[HSE06] Cr-Ir compound CrIr3 (No. 10) (remark: not the ground state): cell volume per atom = 14 Å^3/atom
[r²SCAN] Y2AgAuTe (P-6m2), at 3 GPa (remark: without LO-TO splitting): top zone-centre optical mode = 206 cm-1
[HSEsol] V-Ir compound VIr7 (No. 225): isotropic Poisson ratio (VRH) = 0.217, longitudinal sound speed in the polycrystalline material = 6.052 km s⁻¹, isotropic aggregate VS = 3.637 km s⁻¹, Debye characteristic temperature from elastic data = 502.3 K
[HSE06+D3(BJ)] Hf2ZrS3Se3 (No. 156), at 2 GPa: calculated energy band gap = 0.7 eV
[DD-PBE0] NaAlS2 (sodium aluminum sulfide) (No. 160): calculated min. direct gap = 4.333 eV
[GAM] Y3Zn2Ga (P4/mmm): N(E) within ~0.2 eV of EF = 0.833 states/eV per atom
[HSE06] CuAlSnSe4 (copper aluminum tin selenide) (No. 82): calculated energy band gap = 1.8 eV; vs experiment: CuAlSnSe4 (tetragonal): band gap = 1.9 eV
[PBEsol] Ru3WO8 (ruthenium tungsten oxide) (No. 71) (remark: without LO-TO splitting): top zone-centre optical mode = 776 cm-1
[r²SCAN] La-Pd-In compound LaPdIn3 (No. 107): N(E) within ~0.2 eV of EF = 0.451 states/eV per atom, free-carrier plasma energy averaged over all directions = 4.674 eV, intraband plasma energy for polarisation parallel to the basal plane = 4.831 eV, ħω_p,c = 4.342 eV, mean ρ0 × λ over crystal directions = 15.88 10⁻¹⁶ Ω m², bulk resistivity × MFP, basal plane = 14.96 10⁻¹⁶ Ω m²
[PET-MAD-S 1.6+D3(BJ) (machine-learned potential)] CsCu3Se2 (cesium copper selenide) (No. 164): cell volume per atom = 28 Å^3/atom
[LDA] CdI2-type VI2, -3% strain applied along the [1-100] axis: lowest ω_opt(Γ) (< 0 if imaginary) = 96.34 cm-1
[AM05] Ca3WO6 (P21/c), +2.4% biaxial strain in the (100) plane, other dimensions held: calculated energy band gap = 3.2 eV; vs experiment: unstrained Ca3WO6 (P21/c): band gap = 3.6 eV (powder, diffuse reflectance)
[r²SCAN] MgBi2O6 (magnesium bismuth oxide) (No. 162) (remark: doubtful): hole effective mass mh* harmonically averaged over directions = 4.056 m_e
[PBEsol] AgAl3As2Te2 (P-4m2): lowest ω_opt(Γ) (< 0 if imaginary) = 31.49 cm-1
[LMBJ] CdZn2In2O6 (cadmium zinc indium oxide) (No. 160): electron band mass = 0.36 m_e
[LDA] SiS2 (No. 140): cell volume per atom = 17 Å^3/atom; vs experiment: SiS2 (I-42d): volume = 21.34 Å³/atom (diffraction)